First-principles data

MACE-MPA-0 (machine-learned potential) predicts that a Ti-on-Zr substitution (TiZr) in orthorhombic ZrPd2Cu in Pmmn (1 of 8 replaced) has a substitution energy of 0.49 eV.
DD-RSH-CAM gives As substituting for P (site 4 of 7) in Al6BP7 in R3m (1 in 21) a computed widest gap near the Fermi level of 1.966 eV and a computed gap between filled and empty levels of 1.966 eV.
DFT (PBEsol) gives a neutral Au vacancy (VAu) in monoclinic La3Au2Cu4 in C2/m (27-atom host supercell, chemical potentials taken from the elemental phases) a formation energy of 1.98 eV.
r²SCAN+rVV10+SOC predicts that a Bi-on-Ti substitution (BiTi) in hexagonal Ti2NAs in P6_3/mmc (1 of 16 replaced) has a density of states within about 0.4 eV of the Fermi level of 0.406 states/eV per atom.
rVV10 predicts that monoclinic ordered HfSe1.2Te0.8 in Cm has a formation energy of -1.06 eV/atom.
DFT-LDA gives the (110) surface of NiCuAl in I4mm (10.3 Å film) a work function of 4.91 eV.
DFT (PBEsol) gives the (10-10) surface of InNiF6 in R-3 (7.3 Å film) (remark: doubtful: the gap is so narrow that the bands may be crossed or inverted) a computed band gap of 0.13 eV.
r²SCAN+SOC gives the (100) surface of Ir3CuZn4 in I4/mmm (6.3 Å film) a work function of 4.98 eV.
DFT (PBEsol) predicts that RhCo in P4mm has an elastic constant C13 of 184.3 GPa, an elastic constant C33 of 336.4 GPa, an elastic constant C44 of 178.3 GPa, a largest spin moment on one atom of 1.692 μB, a Poisson's ratio (Hill average) of 0.266 and a longitudinal speed of sound in a polycrystal of 6.164 km/s.
DFT (PBEsol) predicts that a neutral Pt-on-Ga antisite defect (PtGa) (next to 1 Ga and 3 Pt) in triclinic Y3PtGa3 in P-1 (28-atom simulation cell) has a density of states within about 0.4 eV of the Fermi level of 0.726 states/eV per atom.
HSE06 hybrid DFT predicts that the neutral H interstitial (H_i) in monoclinic WTiSn2S8 in C2/m (24-atom host supercell, chemical potentials taken from the elemental phases) (remark: doubtful: it includes the strain energy of another functional's geometry) has a formation energy of 2.66 eV.
r2SCAN meta-GGA gives the (110) surface of TiTa2NbC4 in P4/mmm (6.6 Å film) a mean distance to the nearest neighbour of 2.136 Å, a distance between the film's outermost nuclei of 4.631 Å and a shortest distance between two atoms of 2.075 Å.
HSE06 hybrid DFT predicts that a rhombohedral Au2SnSb(11-20) slab in R3m (8.3 Å slab) has a density of states within about 0.2 eV of the Fermi level of 0.380 states/eV per atom.
HSE06 hybrid DFT gives the (100) surface of SrPd2GaSi in P4/nmm (8.6 Å film) a work function of 3.52 eV.
DFT (PBEsol) gives a neutral N vacancy (VN) (next to 2 Al and 2 Ga) in tetragonal GaAl2N3 in I-4m2 (54-atom host supercell, chemical potentials taken from the elemental phases) a formation energy of 4.67 eV.
DFT (PBEsol) predicts that hexagonal Ti6CuTe2 in P-62m (remark: without LO-TO splitting) has a highest zone-center phonon of 298 cm-1.
HISS predicts that the neutral B interstitial (B_i) in trigonal Pt7Cu2 in P-31m (27-atom simulation cell) has a density of states within about 0.4 eV of the Fermi level of 0.549 states/eV per atom.
r2SCAN meta-GGA predicts that a neutral Pt interstitial (Pt_i) in hexagonal PdPtGe in P6_3mc (36-atom host supercell, chemical potentials taken from the elemental phases) has a formation energy of 2.16 eV.
HSE06 hybrid DFT gives monoclinic ordered Mg0.5Zn0.5Si0.5Ge0.5O3 in Cm a density of 5.464 g/cm³, a mean distance to the nearest neighbour of 1.870 Å, a lattice constant a of 9.286 Å, a lattice constant b of 2.744 Å, a lattice constant c of 6.836 Å and a β of the conventional cell of 91.80 °.
HSE06 hybrid DFT gives a (110) film of RhZn (about 10 Å thick, with Ag for the outermost Rh) a work function of 4.60 eV.
r2SCAN meta-GGA gives hexagonal TaCu2 in P6/mmm a density of states within about 0.2 eV of the Fermi level of 0.313 states/eV per atom and a mean Fermi velocity of 5.572 10⁵ m/s.
HISS predicts that tetragonal SrAg3Ga in I4mm has a density of states within about 0.4 eV of the Fermi level of 0.365 states/eV per atom.
HSE06 hybrid DFT predicts that a neutral O vacancy (VO) (next to 2 In, 1 Mg and 1 Zn) in rhombohedral ordered Mg0.5Zn0.5In2O4 in R3m (28-atom simulation cell) has a computed widest gap near the Fermi level of 1.015 eV and a computed gap between filled and empty levels of 1.002 eV.
HSE06 hybrid DFT gives a P-on-Se substitution (PSe) in monoclinic Ga2SeTe2 in Cc (1 of 6 replaced) a computed widest gap near the Fermi level of 1.110 eV, a computed gap between filled and empty levels of 1.110 eV, a net spin moment of the cell of 1 μB and a largest spin moment on one atom of 0.458 μB. Measurements on undoped Ga2SeTe2 (defect zincblende, vacancies without long-range order, F-43m) find a band gap of 1.27 eV (optical transmission and reflectance).